Ni2SiO4 olivine was studied in r2SCAN, where its volume equals 10.1 Å³ per atom. As measured, it has a volume of 10.10 Å³/atom (298 K, diffraction).
Within rev-vdW-DF2, TlSrBr3 in Cmcm is found to have a volume of 35.1 Å³ per atom.
AlZr3O in No. 221 was studied in PBEsol, where its volume equals 17.0 Å³ per atom.
Within r2SCAN, V3C in No. 20 is found to have a volume of 11.6 Å³ per atom.
Within r2SCAN, Zn2Ti3O in No. 213 is found to have a volume of 13.1 Å³ per atom.
Au3Ho3Sb4 in No. 220 was studied in r2SCAN, where its volume equals 23.9 Å³ per atom.
NaHf3Te6 in P-3m1 was studied in optB86b-vdW, where its volume equals 28.9 Å³ per atom.
YKO2 in No. 166 was studied in r2SCAN, where its volume equals 16.0 Å³ per atom.
Within r2SCAN, MnTi2 in No. 227 is found to have a volume of 15.6 Å³ per atom.
Within r2SCAN, InMgCuTe3 in No. 8 is found to have a volume of 31.5 Å³ per atom.
VCrCuS4 in No. 74 was studied in r2SCAN, where its volume equals 17.1 Å³ per atom.
IrBaO4 in No. 2 was studied in r2SCAN, where its volume equals 16.4 Å³ per atom.
Within r²SCANh, C-type Lu2Si2O7 is found to have a volume of 12.5 Å³ per atom. As measured, it has a volume of 12.51 Å³/atom (293 K, diffraction).
Within r2SCAN, Pd12ZrLa3 in No. 123 is found to have a volume of 17.9 Å³ per atom.
Sb2SiO5 in Cmc21 was studied in HSE06, where its volume equals 13.9 Å³ per atom.
CaNi5Si2 in I4/mmm was studied in r2SCAN, where its volume equals 12.4 Å³ per atom.
alpha-Sm2S3 in No. 62 was studied in r2SCAN, where its volume equals 22.9 Å³ per atom.
Within r2SCAN, ZnMgSeS in No. 156 is found to have a volume of 22.8 Å³ per atom.
Within r2SCAN, Y3FeGe3 in C2/m is found to have a volume of 21.1 Å³ per atom.
ZnLaPO in No. 166 was studied in HSE06, where its volume equals 18.5 Å³ per atom.
Fe3MnTa2 in No. 194 was studied in r2SCAN, where its volume equals 13.5 Å³ per atom.
Within HSE06, AlInO3 in No. 194 is found to have a volume of 10.8 Å³ per atom.
Within r2SCAN, ZnAg2SiTeSe3 in No. 8 is found to have a volume of 25.5 Å³ per atom.
Within r2SCAN, Ti2Pb3O7 in No. 44 is found to have a volume of 14.6 Å³ per atom.